Computed values

Boltzmann equation in r2SCAN+rVV10 predicts that stannite-type Cu2ZnSiTe4 (temperature: 300) has an average lattice thermal conductivity at 300 K from the Boltzmann transport equation with r2SCAN of 9.38 W m⁻¹ K⁻¹, a smallest principal value of the lattice thermal conductivity tensor at 300 K from the Boltzmann transport equation with r²SCAN of 8.04 W m⁻¹ K⁻¹, a r2SCAN Boltzmann-transport lattice thermal conductivity anisotropy (highest/lowest direction) at 300 K of 1.25, a mean relative phonon linewidth at 300 K (BTE, r2SCAN) of 1.04 % and a wave-like tunneling fraction of the lattice thermal conductivity at 300 K from the Boltzmann transport equation with r2SCAN of 1.03 %.
Boltzmann equation in r2SCAN predicts that LiTiPdIn (space group F-43m) (temperature: 300) has an average lattice thermal conductivity at 300 K from the Boltzmann transport equation with r2SCAN of 8.54 W m⁻¹ K⁻¹, a smallest principal value of the lattice thermal conductivity tensor at 300 K from the Boltzmann transport equation with r²SCAN of 8.54 W m⁻¹ K⁻¹, a r2SCAN Boltzmann-transport lattice thermal conductivity anisotropy (highest/lowest direction) at 300 K of 1.00, a mean relative phonon linewidth at 300 K (BTE, r2SCAN) of 0.80 % and a wave-like tunneling fraction of the lattice thermal conductivity at 300 K from the Boltzmann transport equation with r2SCAN of 2.23 %.
Boltzmann equation in r2SCAN predicts that ZnBeO2 (space group I-42d) (temperature: 300) has an average lattice thermal conductivity at 300 K from the Boltzmann transport equation with r2SCAN of 26.74 W m⁻¹ K⁻¹, a smallest principal value of the lattice thermal conductivity tensor at 300 K from the Boltzmann transport equation with r²SCAN of 23.44 W m⁻¹ K⁻¹, a r2SCAN Boltzmann-transport lattice thermal conductivity anisotropy (highest/lowest direction) at 300 K of 1.21, a mean relative phonon linewidth at 300 K (BTE, r2SCAN) of 0.90 % and a wave-like tunneling fraction of the lattice thermal conductivity at 300 K from the Boltzmann transport equation with r2SCAN of 1.14 %.
Boltzmann equation in r2SCAN gives Mg2CdV2O8 (space group P21/c) (temperature: 300) an average lattice thermal conductivity at 300 K from the Boltzmann transport equation with r2SCAN of 1.29 W m⁻¹ K⁻¹, a smallest principal value of the lattice thermal conductivity tensor at 300 K from the Boltzmann transport equation with r²SCAN of 1.17 W m⁻¹ K⁻¹, a r2SCAN Boltzmann-transport lattice thermal conductivity anisotropy (highest/lowest direction) at 300 K of 1.32, a mean relative phonon linewidth at 300 K (BTE, r2SCAN) of 6.02 % and a wave-like tunneling fraction of the lattice thermal conductivity at 300 K from the Boltzmann transport equation with r2SCAN of 64.12 %.
Boltzmann equation in r2SCAN gives ordered NaGa0.5Al0.5Sn2 (space group P21) (temperature: 300) an average lattice thermal conductivity at 300 K from the Boltzmann transport equation with r2SCAN of 1.18 W m⁻¹ K⁻¹, a smallest principal value of the lattice thermal conductivity tensor at 300 K from the Boltzmann transport equation with r²SCAN of 1.03 W m⁻¹ K⁻¹, a r2SCAN Boltzmann-transport lattice thermal conductivity anisotropy (highest/lowest direction) at 300 K of 1.31, a mean relative phonon linewidth at 300 K (BTE, r2SCAN) of 2.80 % and a wave-like tunneling fraction of the lattice thermal conductivity at 300 K from the Boltzmann transport equation with r2SCAN of 10.06 %.
Boltzmann equation in r2SCAN gives LiZrNiIn (space group F-43m) (temperature: 300) an average lattice thermal conductivity at 300 K from the Boltzmann transport equation with r2SCAN of 14.19 W m⁻¹ K⁻¹, a smallest principal value of the lattice thermal conductivity tensor at 300 K from the Boltzmann transport equation with r²SCAN of 14.19 W m⁻¹ K⁻¹, a r2SCAN Boltzmann-transport lattice thermal conductivity anisotropy (highest/lowest direction) at 300 K of 1.00, a mean relative phonon linewidth at 300 K (BTE, r2SCAN) of 0.30 % and a wave-like tunneling fraction of the lattice thermal conductivity at 300 K from the Boltzmann transport equation with r2SCAN of 1.04 %.
Boltzmann equation in r2SCAN predicts that argutite (germanium dioxide) (temperature: 300, grain: 5) has an average lattice thermal conductivity at 300 K from the Boltzmann transport equation with r2SCAN of 46.77 W m⁻¹ K⁻¹, a smallest principal value of the lattice thermal conductivity tensor at 300 K from the Boltzmann transport equation with r²SCAN of 39.05 W m⁻¹ K⁻¹, a r2SCAN Boltzmann-transport lattice thermal conductivity anisotropy (highest/lowest direction) at 300 K of 1.59, a mean relative phonon linewidth at 300 K (BTE, r2SCAN) of 0.86 %, a wave-like tunneling fraction of the lattice thermal conductivity at 300 K from the Boltzmann transport equation with r2SCAN of 0.56 % and an orientationally averaged lattice thermal conductivity κ_lat for 5 nm grains at 300 K from the Boltzmann transport equation with r2SCAN of 6.74 W m⁻¹ K⁻¹. In the lab, GeO2 (P42/mnm) shows a thermal conductivity of 52.9 W/(m K) (film, 1100 nm, along c, 300 K, time-domain thermoreflectance).
Boltzmann equation in r2SCAN predicts that Zn2AuGaTe4 (space group I-42m) (temperature: 300) has an average lattice thermal conductivity at 300 K from the Boltzmann transport equation with r2SCAN of 1.51 W m⁻¹ K⁻¹, a smallest principal value of the lattice thermal conductivity tensor at 300 K from the Boltzmann transport equation with r²SCAN of 1.31 W m⁻¹ K⁻¹, a r2SCAN Boltzmann-transport lattice thermal conductivity anisotropy (highest/lowest direction) at 300 K of 1.22, a mean relative phonon linewidth at 300 K (BTE, r2SCAN) of 3.53 % and a wave-like tunneling fraction of the lattice thermal conductivity at 300 K from the Boltzmann transport equation with r2SCAN of 6.24 %.
Boltzmann equation in r2SCAN predicts that wurtsalt ZnZrN2 (space group P3m1) (temperature: 300) has an average lattice thermal conductivity at 300 K from the Boltzmann transport equation with r2SCAN of 8.25 W m⁻¹ K⁻¹, a smallest principal value of the lattice thermal conductivity tensor at 300 K from the Boltzmann transport equation with r²SCAN of 7.12 W m⁻¹ K⁻¹, a r2SCAN Boltzmann-transport lattice thermal conductivity anisotropy (highest/lowest direction) at 300 K of 1.24, a mean relative phonon linewidth at 300 K (BTE, r2SCAN) of 3.41 % and a wave-like tunneling fraction of the lattice thermal conductivity at 300 K from the Boltzmann transport equation with r2SCAN of 4.54 %.
Boltzmann equation in r2SCAN+rVV10 predicts that ThZr6Ni7In3PbBi3 (space group R3) (temperature: 300) has an average lattice thermal conductivity at 300 K from the Boltzmann transport equation with r2SCAN of 5.62 W m⁻¹ K⁻¹, a smallest principal value of the lattice thermal conductivity tensor at 300 K from the Boltzmann transport equation with r²SCAN of 5.57 W m⁻¹ K⁻¹, a r2SCAN Boltzmann-transport lattice thermal conductivity anisotropy (highest/lowest direction) at 300 K of 1.03 and a mean relative phonon linewidth at 300 K (BTE, r2SCAN) of 0.65 %.
Boltzmann equation in r2SCAN+rVV10 predicts that NaInSnP2 (space group R3m) (temperature: 300) has an average lattice thermal conductivity at 300 K from the Boltzmann transport equation with r2SCAN of 4.36 W m⁻¹ K⁻¹, a lattice thermal conductivity along the least conductive direction at 300 K (dispersion-corrected r2SCAN) of 1.88 W m⁻¹ K⁻¹, a lattice thermal conductivity anisotropy κ_max/κ_min at 300 K (dispersion-corrected r2SCAN) of 3, an average frequency-normalised phonon broadening at 300 K from r2SCAN including dispersion interactions of 2.1 % and a wave-like tunneling fraction of the lattice thermal conductivity at 300 K from the Boltzmann transport equation with r2SCAN of 1.65 %.
Boltzmann equation in r2SCAN gives MgSi10C10 (space group R3m) (temperature: 300) an average lattice thermal conductivity at 300 K from the Boltzmann transport equation with r2SCAN of 109.79 W m⁻¹ K⁻¹, a smallest principal value of the lattice thermal conductivity tensor at 300 K from the Boltzmann transport equation with r²SCAN of 47.85 W m⁻¹ K⁻¹, a r2SCAN Boltzmann-transport lattice thermal conductivity anisotropy (highest/lowest direction) at 300 K of 2.94, a mean relative phonon linewidth at 300 K (BTE, r2SCAN) of 0.29 % and a wave-like tunneling fraction of the lattice thermal conductivity at 300 K from the Boltzmann transport equation with r2SCAN of 0.24 %.
Boltzmann equation in r2SCAN predicts that GdLuO3 (space group R3c) (temperature: 300) (remark: without scattering by spins) has an average lattice thermal conductivity at 300 K from the Boltzmann transport equation with r2SCAN of 10.92 W m⁻¹ K⁻¹, a smallest principal value of the lattice thermal conductivity tensor at 300 K calculated with the r²SCAN functional of 9.90 W m⁻¹ K⁻¹ and a r2SCAN Boltzmann-transport lattice thermal conductivity anisotropy (highest/lowest direction) at 300 K of 1.16.
Boltzmann equation in r2SCAN predicts that CsRbHfMoN4 (space group P213) (temperature: 300) has an average lattice thermal conductivity at 300 K from the Boltzmann transport equation with r2SCAN of 0.83 W m⁻¹ K⁻¹, a smallest principal value of the lattice thermal conductivity tensor at 300 K from the Boltzmann transport equation with r²SCAN of 0.83 W m⁻¹ K⁻¹, a r2SCAN Boltzmann-transport lattice thermal conductivity anisotropy (highest/lowest direction) at 300 K of 1.00, a mean relative phonon linewidth at 300 K (BTE, r2SCAN) of 7.46 % and a wave-like tunneling fraction of the lattice thermal conductivity at 300 K from the Boltzmann transport equation with r2SCAN of 66.56 %.
Boltzmann equation in r2SCAN predicts that InSnTaO6 (space group P312) (temperature: 300) has an average lattice thermal conductivity at 300 K from the Boltzmann transport equation with r2SCAN of 17.35 W m⁻¹ K⁻¹, a smallest principal value of the lattice thermal conductivity tensor at 300 K calculated with the r²SCAN functional of 17.0 W m⁻¹ K⁻¹, a r2SCAN Boltzmann-transport lattice thermal conductivity anisotropy (highest/lowest direction) at 300 K of 1.06, a mean relative phonon linewidth at 300 K (BTE, r2SCAN) of 1.44 % and a wave-like tunneling fraction of the lattice thermal conductivity at 300 K from the Boltzmann transport equation with r2SCAN of 1.99 %.
Boltzmann equation in r2SCAN gives Hg2GeTe4 (space group I-4) (temperature: 300) an average lattice thermal conductivity at 300 K from the Boltzmann transport equation with r2SCAN of 1.05 W m⁻¹ K⁻¹, a smallest principal value of the lattice thermal conductivity tensor at 300 K from the Boltzmann transport equation with r²SCAN of 0.81 W m⁻¹ K⁻¹, a r2SCAN Boltzmann-transport lattice thermal conductivity anisotropy (highest/lowest direction) at 300 K of 1.46, a mean relative phonon linewidth at 300 K (BTE, r2SCAN) of 2.93 % and a wave-like tunneling fraction of the lattice thermal conductivity at 300 K from the Boltzmann transport equation with r2SCAN of 4.88 %. Measurements on it find a thermal conductivity of 1 W/(m K) (polycrystal, 323 K, less the electrons' part).